1. B20 MnSi (space group P213), +2% biaxial strain in the (111) plane: GGA-PBE lattice constant a 4.562 Å, density 5.811 g/cm³, mean distance to the nearest neighbour 2.298 Å, shortest distance from Si to its first shell of neighbours 2.265 Å, longest distance from Si to its first shell of neighbours 2.865 Å, strain normal to the (111) plane -1.083 %; vs expt.: unstrained MnSi (P213): density = 5.85 g/cm³ (X-ray); unstrained MnSi (cubic, P213): a = 4.557 Å
2. Ba4PbTi5O15 (space group P4/mmm, #123): r²SCAN lattice constant a 3.987 Å, lattice constant c 19.92 Å, density 6.480 g/cm³, mean distance to the nearest neighbour 2.153 Å
3. La2FeScO6 (space group R-3, #148), +1.5% uniaxial deformation along [0001]: GGA-PBE (remark: doubtful: the run may have ended in a false, metastable or unconverged electronic or spin state) lattice constant a 5.613 Å, lattice constant c 13.61 Å, density 6.367 g/cm³, mean distance to the nearest neighbour 2.056 Å, shortest distance from La to its first shell of neighbours 2.419 Å, longest distance from La to its first shell of neighbours 2.419 Å
4. TiMoC (space group I-4m2, #119), biaxial ε_∥ = -0.5%, (001) plane: GGA-PBE lattice constant a 4.245 Å, lattice constant c 8.616 Å, density 6.665 g/cm³, mean distance to the nearest neighbour 2.051 Å, shortest distance from Mo to its first shell of neighbours 2.007 Å, longest distance from Mo to its first shell of neighbours 2.128 Å
5. Bi2SbGaTe6 (space group Cm), -0.75% biaxial strain in the (100) plane: rev-vdW-DF2 lattice constant a 20.68 Å, lattice constant b 4.255 Å, lattice constant c 7.433 Å, density 7.056 g/cm³, mean distance to the nearest neighbour 2.953 Å, shortest distance from Sb to its first shell of neighbours 2.966 Å
6. Nb5V2C3N4 (space group Imm2, #44), biaxial ε_∥ = +1.2%, (001) plane: GGA-PBEsol lattice constant a 3.107 Å, lattice constant b 4.380 Å, lattice constant c 21.26 Å, density 7.561 g/cm³, mean distance to the nearest neighbour 2.136 Å, shortest distance from C to its first shell of neighbours 2.124 Å
7. Rb2Mg2SbBi (space group P4mm), +1% uniaxial strain along [001]: GGA-PBE lattice constant a 4.955 Å, lattice constant c 8.824 Å, density 4.219 g/cm³, mean distance to the nearest neighbour 3.244 Å, shortest distance from Sb to its first shell of neighbours 2.973 Å, longest distance from Sb to its first shell of neighbours 2.973 Å
8. MgCdZn2S4 (space group P3m1, #156): r²SCAN lattice constant a 3.936 Å, lattice constant c 12.96 Å, density 3.778 g/cm³, mean distance to the nearest neighbour 2.376 Å, shortest distance from Mg to its first shell of neighbours 2.420 Å, longest distance from Mg to its first shell of neighbours 2.453 Å
9. TaNb5As2P4 (space group Imm2, #44), -0.5% uniaxial deformation along [001]: GGA-PBEsol lattice constant a 3.343 Å, lattice constant b 3.376 Å, lattice constant c 34.07 Å, density 7.940 g/cm³, mean distance to the nearest neighbour 2.528 Å, shortest distance from Ta to its first shell of neighbours 2.520 Å
10. In5GaAl2N8 (space group Cm, #8), biaxial ε_∥ = -3.6%, (001) plane: r²SCAN lattice constant a 21.84 Å, lattice constant b 3.251 Å, lattice constant c 6.050 Å, density 6.443 g/cm³, mean distance to the nearest neighbour 1.977 Å, shortest distance from In to its first shell of neighbours 2.078 Å
11. Cs2Sn2Cl3Br3 (space group P-4m2, #115): GGA-PBE lattice constant a 5.786 Å, lattice constant c 11.54 Å, density 3.649 g/cm³, mean distance to the nearest neighbour 3.102 Å, shortest distance from Cs to its first shell of neighbours 4.001 Å, longest distance from Cs to its first shell of neighbours 4.174 Å
12. SnPtS4 (space group P2/m), +2% biaxial strain in the (100) plane: PBE+D3(BJ) lattice constant a 5.136 Å, lattice constant b 3.701 Å, lattice constant c 6.376 Å, density 6.058 g/cm³, mean distance to the nearest neighbour 2.442 Å, shortest distance from Sn to its first shell of neighbours 2.578 Å
13. tin carbide (space group P6_3mc, #186), at p = 8 GPa: GGA-PBEsol lattice constant a 3.495 Å, lattice constant c 11.43 Å, density 7.184 g/cm³, mean distance to the nearest neighbour 2.140 Å, shortest distance from C to its first shell of neighbours 2.139 Å, longest distance from C to its first shell of neighbours 2.146 Å
14. TiNbGe2Si2 (space group F222, #22), -1% uniaxial deformation along [010]: GGA-PBEsol lattice constant a 4.892 Å, lattice constant b 8.345 Å, lattice constant c 8.679 Å, density 6.416 g/cm³, mean distance to the nearest neighbour 2.573 Å, shortest distance from Ge to its first shell of neighbours 2.560 Å
15. Hf2S2SeTe (space group P3m1): PBE+D3(BJ) lattice constant a 3.678 Å, lattice constant c 12.21 Å, density 7.289 g/cm³, mean distance to the nearest neighbour 2.633 Å
16. Na4SnO3 (space group Cc, #9), biaxial ε_∥ = -0.8%, (100) plane: r²SCAN lattice constant a 5.802 Å, lattice constant b 16.46 Å, lattice constant c 5.802 Å, density 3.295 g/cm³, mean distance to the nearest neighbour 2.161 Å, shortest distance from Sn to its first shell of neighbours 2.026 Å
17. LaSb5O12 (space group R-3m, #166), biaxial ε_∥ = +1.2%, (0001) plane: GGA-PBEsol lattice constant a 7.408 Å, lattice constant c 16.37 Å, density 6.018 g/cm³, mean distance to the nearest neighbour 2.035 Å, shortest distance from O to its first shell of neighbours 1.989 Å, longest distance from O to its first shell of neighbours 2.008 Å; vs expt.: unstrained LaSb5O12 (R-3m): a = 7.271, c = 16.467 Å (293 K, diffraction)
18. ZnHgSSe (space group R3m), -2% uniaxial strain along [11-20]: GGA-PBEsol lattice constant a 4.080 Å, lattice constant c 20.04 Å, density 6.601 g/cm³, mean distance to the nearest neighbour 2.398 Å, shortest distance from Zn to its first shell of neighbours 2.304 Å, longest distance from Zn to its first shell of neighbours 2.474 Å
19. ordered HgSe0.8Te0.2 (space group I-4m2, #119), -1% uniaxial deformation along [001]: r²SCAN lattice constant a 4.469 Å, lattice constant c 30.82 Å, density 7.805 g/cm³, mean distance to the nearest neighbour 2.702 Å, shortest distance from Te to its first shell of neighbours 2.813 Å, longest distance from Te to its first shell of neighbours 2.813 Å
20. hexagonal WO3 (space group P6/mmm): GGA-PBEsol lattice constant a 7.407 Å, lattice constant c 3.808 Å, density 6.382 g/cm³, mean distance to the nearest neighbour 1.906 Å; vs expt.: a = 7.298, c = 3.899 Å (diffraction); WO3 (P21/c): density = 7.16 g/cm³ (specific gravity)
21. MoSiC2 (space group P63mc): GGA-PBE lattice constant a 3.114 Å, lattice constant c 11.18 Å, density 5.237 g/cm³, mean distance to the nearest neighbour 1.937 Å, shortest distance from Si to its first shell of neighbours 1.885 Å, longest distance from Si to its first shell of neighbours 1.955 Å
22. ordered WSe0.5Te1.5 (space group P3m1, #156), biaxial ε_∥ = -1.6%, (0001) plane: rev-vdW-DF2 lattice constant a 3.430 Å, lattice constant c 13.97 Å, density 9.675 g/cm³, mean distance to the nearest neighbour 2.672 Å, shortest distance from Se to its first shell of neighbours 2.561 Å, longest distance from Se to its first shell of neighbours 2.561 Å
23. barium indium tantalate (space group P4/mmm, #123), biaxial ε_∥ = -1.5%, (110) plane: GGA-PBEsol lattice constant a 4.103 Å, lattice constant c 8.291 Å, density 7.930 g/cm³, mean distance to the nearest neighbour 2.163 Å, shortest distance from Ba to its first shell of neighbours 2.802 Å, longest distance from Ba to its first shell of neighbours 3.035 Å
24. Sn2Ge2SSe3 (space group Pm, #6), -1.2% uniaxial deformation along [100]: rev-vdW-DF2 lattice constant a 4.314 Å, lattice constant b 4.035 Å, lattice constant c 11.39 Å, density 5.457 g/cm³, mean distance to the nearest neighbour 2.607 Å, shortest distance from Ge to its first shell of neighbours 2.438 Å
25. CoPdPAs (space group Pmm2, #25): r²SCAN (remark: doubtful: two programs disagree under PBEsol) lattice constant a 3.447 Å, lattice constant b 5.508 Å, lattice constant c 6.111 Å
26. ordered Co2Ge0.5Si0.5 (space group P-6m2, #187): GGA-PBEsol lattice constant a 3.898 Å, lattice constant c 4.883 Å, density 8.695 g/cm³, mean distance to the nearest neighbour 2.300 Å
27. ordered Ge0.5Si0.5O2 (space group P2_1/c, #14), +0.75% uniaxial deformation along [001]: GGA-PBEsol lattice constant a 5.129 Å, lattice constant b 4.303 Å, lattice constant c 5.156 Å, density 5.274 g/cm³, mean distance to the nearest neighbour 1.789 Å, shortest distance from Si to its first shell of neighbours 1.758 Å
28. mercury telluride (space group F-43m, #216): GGA-PBEsol lattice constant a 6.510 Å, density 7.900 g/cm³, mean distance to the nearest neighbour 2.819 Å, shortest distance from Te to its first shell of neighbours 2.819 Å, longest distance from Te to its first shell of neighbours 2.819 Å; vs expt.: a = 6.46 Å, density = 8.07 g/cm³ (coloradoite, natural mineral)
29. InAlO3 (space group Pm-3m): GGA-PBEsol lattice constant a 3.677 Å, density 6.338 g/cm³, mean distance to the nearest neighbour 1.991 Å, shortest distance from O to its first shell of neighbours 1.839 Å, longest distance from O to its first shell of neighbours 1.839 Å
30. BiSbSeTe2 (space group C2/m, #12), biaxial ε_∥ = +1.6%, (100) plane: r2SCAN+D3(BJ) lattice constant a 20.20 Å, lattice constant b 4.316 Å, lattice constant c 7.488 Å, density 6.818 g/cm³, mean distance to the nearest neighbour 3.009 Å, shortest distance from Sb to its first shell of neighbours 2.965 Å
31. NbWMo2 (space group Pm, #6): GGA-PBEsol lattice constant a 5.477 Å, lattice constant b 4.480 Å, lattice constant c 5.492 Å, density 12.24 g/cm³, mean distance to the nearest neighbour 2.730 Å, β of the conventional cell 109.4 °
32. Zr5Co3B (space group P6_3/mcm, #193): GGA-PBE lattice constant a 7.781 Å, lattice constant c 5.717 Å